DFT results

compound  space group  case  functional  remark  magnetic moment per atom [μB per atom]  measured
VCrCl6  -  sheet, -1% uniaxial strain in its plane, at right angles to a shortest lattice vector  PBE  -  0.6  -
TiMn2  P6_3/mmc  -  r2SCAN  doubtful  1.6  -
CsNaNiF4  I4mm  -  PBEsol  -  0.3  -
CdCl2-type CoCl2  R-3m  under uniaxial strain of +0.8% in the [11-20] direction  LDA (VWN)  -  1.0  -
TiZn2  Fd-3m  -  PBEsol  -  0.3  -
TaTiV2O8  Cm  (001) plane strained biaxially by -3%  PBE  -  0.2  -
Mn3AuZn2  Cmmm  under uniaxial strain of +1.6% in the [001] direction  RPBE  -  1.7  -
Li4Co3OF8  Cm  -  HSE06  -  0.6  -
CoPtNi  Imm2  -  LDA  -  0.9  -
CsCl-type CoFe  -  -  optB88-vdW  -  2.2  saturation moment per atom = 2.5 μB (0 K)
MnRu2Al  I4/mmm  -  r2SCAN+rVV10  -  0.0  -
LuVHg  Fmm2  (010) plane strained biaxially by -2%  vdW-DF-cx  -  0.0  -
NiPt  P-6m2  -  vdW-DF-C09  -  0.5  Ni0.5Pt0.5 (alloy, Fm-3m): saturation moment per atom = 0.22 μB (average moment per atom)
bcc Fe  -  (001) plane strained biaxially by -2%  PBE  -  2.2  unstrained Fe (Im-3m): saturation moment per atom = 2.22 μB (bulk)
B2 NiAl  -  at the lattice parameters of IrAl  TPSS  -  0.0  -
brannerite-type MnV2O6  C2/m  -1% biaxial strain in the (010) plane  PBEsol  -  0.6  -